Simulation summary

orthorhombic TiHf2Si6 in C222
functional: DFT (LDA)
cell volume per atom: 15 Å3/atom

hexagonal ReRu3 in P6_3/mmc, (10-10) in-plane biaxial strain of +2.25%
functional: DFT (PBEsol)
cell volume per atom: 14 Å3/atom

orthorhombic Ba3HfTi2O9 in Amm2
functional: DFT (r2SCAN)
cell volume per atom: 13 Å3/atom

trigonal TaSi3C2Ge2 in P3m1
functional: PET-MAD-S 1.6 (machine-learned potential)
cell volume per atom: 14 Å3/atom

tetragonal SrWO2Se in P4/mmm
functional: DFT (LDA)
cell volume per atom: 16 Å3/atom

rhombohedral Hf2Zr2NbN5 in R-3m
functional: DFT (PBEsol)
cell volume per atom: 11 Å3/atom

hexagonal HfTa2NbN4 in P-6m2, ordered P-6m2 structure with 20% unlike-atom pairs
functional: DFT (PBEsol)
cell volume per atom: 11 Å3/atom

rhombohedral In2NAs in R3m
functional: DFT (PBE)
cell volume per atom: 22 Å3/atom

tetragonal Ba2ZrNbO6 in P4/mmm
functional: DFT (PBEsol)
cell volume per atom: 14 Å3/atom

K3NaTe2O6 in P-3, -1.2% biaxial strain in the (0001) plane
functional: DFT (PBEsol)
cell volume per atom: 18 Å3/atom

rhombohedral Li2GeMoO6 in R-3
functional: PET-MAD-S 1.6 (machine-learned potential)
cell volume per atom: 9 Å3/atom

tetragonal platinum(II) sulfide in P4_2/mmc
functional: PW91
cell volume per atom: 19 Å3/atom
lab value: volume = 18.36 Å³/atom (diffraction)

trigonal Cu2ZrP2 in P-3m1, -1.2% strain applied along the [0001] axis
functional: DFT (PBEsol)
cell volume per atom: 15 Å3/atom

tetragonal Sr2CaTi2O7 in I4mm, -0.75% strain applied along the [001] axis
functional: MACE-MPA-0 (machine-learned potential)
cell volume per atom: 13 Å3/atom

orthorhombic SnGe2SiO8 in Imm2, (100) in-plane biaxial strain of -1.5%
functional: rigid-ion Morse (force field)
cell volume per atom: 10 Å3/atom

orthorhombic NbZrTi2Si4 in Pmmm, +0.8% strain applied along the [001] axis
functional: PET-OMAD-S (machine-learned potential)
cell volume per atom: 15 Å3/atom

monoclinic scandium aluminate in Cm, -2.4% strain applied along the [100] axis
functional: SevenNet-l3i5 (machine-learned potential)
cell volume per atom: 11 Å3/atom
lab value: unstrained ScAlO3 (Pnma): volume = 9.30 Å³/atom (283 K, diffraction)

orthorhombic MnAsO4F in Pnma
functional: PBE+U
cell volume per atom: 13 Å3/atom

trigonal Ga4Al2N5As in P3m1
functional: SevenNet-0 (machine-learned potential)
cell volume per atom: 13 Å3/atom

trigonal ordered SnS0.5Se1.5 in P-3m1, -2% strain applied along the [1-100] axis
functional: PBE+D3(BJ)
cell volume per atom: 25 Å3/atom

t-zirconium dioxide
functional: DFT (r2SCAN)
cell volume per atom: 11 Å3/atom
lab value: volume = 11.16 Å³/atom (diffraction)

tetragonal ordered Hf0.5Ti0.5N in P4/mmm, -0.8% strain applied along the [110] axis
functional: PET-OMat-S (machine-learned potential)
cell volume per atom: 11 Å3/atom

trigonal Ba3Si6N4O9 in P3
functional: DFT (PBEsol)
cell volume per atom: 14 Å3/atom

tetragonal TaSbO5 in I4mm, P = 2.5 GPa
functional: DFT (PBE)
cell volume per atom: 19 Å3/atom